1. α-lead(II) fluoride [Pnma]: r2SCAN electronic permittivity 3.44, lowest optical vibration 24 cm⁻¹, highest vibration at Γ, with the longitudinal shift 370 cm⁻¹; vs experimental value: PbF2 (phase not stated): electronic permittivity 3.08
2. LiOH [P4/nmm]: r²SCAN+D4 volume 8.6 Å³/atom; vs experimental value: volume 9.08 Å³/atom (diffraction)
3. rhombohedral Y2Cu6Zn11 [R-3m]: r2SCAN formation energy -0.25 eV/atom
4. tetragonal CsAuS2 [P4/mbm]: r²SCAN+rVV10 volume 28.4 Å³/atom
5. monoclinic NaPa3O8 [C2/m]: optB86b-vdW calculated least direct gap 3.13 eV
6. KMn2SbSe [C2/m]: r²SCAN+rVV10 (remark: or more) hole mass in the heaviest direction 50 mₑ
7. tetragonal K2Na2Au [P4/nmm], no spin: r2SCAN density 2.19 g/cm³, cohesive energy 1.56 eV/atom, states at Fermi level 0.504 per eV per atom
8. trigonal TlPbSnTe3 [P3m1]: anisotropic Eliashberg theory in PBEsol superconducting temperature by anisotropic Eliashberg theory 3.8 K
9. SrGaSbO [R3m]: TASK calculated excess of the least direct gap over the band gap in TASK 0.09 eV
10. rhombohedral LiSbP2Se6 [R-3]: r2SCAN calculated least direct gap 1.75 eV
11. trigonal Na7Pd3As2 [P-3m1]: r2SCAN formation energy -0.37 eV/atom
12. orthorhombic Ca2Pt3Si5 [Ibam]: PBEsol, Reuss's bound at 300 K Reuss bulk modulus at 300 K by PBEsol 126.2 GPa